Compound	Space group	Functional	Remark	Result	experimental value
Ba₂Co₂O₅	C2/c	r2SCAN+U	-	largest atomic moment 2.65 μB; magnetisation 0.00 T; lead of parallel spins over the best other order -268.2 meV per magnetic atom	-
KCuMnSe₂	I4̄m2	r²SCAN	-	largest atomic moment 4.09 μB; magnetisation 0.00 T; lead of parallel spins over the best other order -129 meV per magnetic atom	-
Ni₂(AsO₄)F	I4₁/amd	r2SCAN+U	-	largest atomic moment 1.72 μB; magnetisation 0.00 T; lead of parallel spins over the best other order -9 meV per magnetic atom	-
Y2Co3Ru3B4	P2/m	r²SCAN	-	largest atomic moment 1.17 μB; magnetisation 0.08 T; size of the spin polarisation at Fermi level 7 %; lead of parallel spins over the best other order -7 meV per magnetic atom	-
Zr₈Fe₄B	Fd3̄m	GGA-PBEsol	the magnetic order is undecided	largest atomic moment 0.49 μB; magnetisation 0.00 T; size of the spin polarisation at Fermi level 0.0 %; lead of parallel spins over the best other order 0.0 meV per magnetic atom	-
nickel dihydroxide	Pmn2₁	r2SCAN+U+rVV10	-	largest atomic moment 1.69 μB; magnetisation 0.00 T; lead of parallel spins over the best other order -26 meV per magnetic atom	Ni(OH)2 (beta, brucite type, P-3m1): ordered moment 2 μB (powder, for Ni, neutron diffraction)
ordered Cs₀.₅Li₀.₅MnAs	P4/nmm	r2SCAN+rVV10	-	largest atomic moment 3.93 μB; magnetisation 0.00 T; lead of parallel spins over the best other order -438 meV per magnetic atom	-
RaLaMn2O5	Pmc21	r²SCAN	-	largest atomic moment 3.62 μB; magnetisation 0.00 T; lead of parallel spins over the best other order -87 meV per magnetic atom	-
TcBr3	Pmmn	r2SCAN+rVV10	-	largest atomic moment 1.01 μB; magnetisation 0.00 T; lead of parallel spins over the best other order -26 meV per magnetic atom	-
CuCr₂Se₃Cl	R3̄m	r2SCAN+rVV10	-	largest atomic moment 2.91 μB; magnetisation 0.50 T; lead of parallel spins over the best other order 12 meV per magnetic atom	CuCr2Se3Cl (spinel, Fd-3m): saturation moment per atom 0.629 μB
U2BN	R-3m	r²SCAN	-	largest atomic moment 1.65 μB; magnetisation 0.00 T; size of the spin polarisation at Fermi level 0.0 %; lead of parallel spins over the best other order -23.5 meV per magnetic atom	-
Co₉O₈Cl₂	P4̄m2	r²SCAN	-	largest atomic moment 2.31 μB; magnetisation 0.00 T; lead of parallel spins over the best other order -114 meV per magnetic atom	-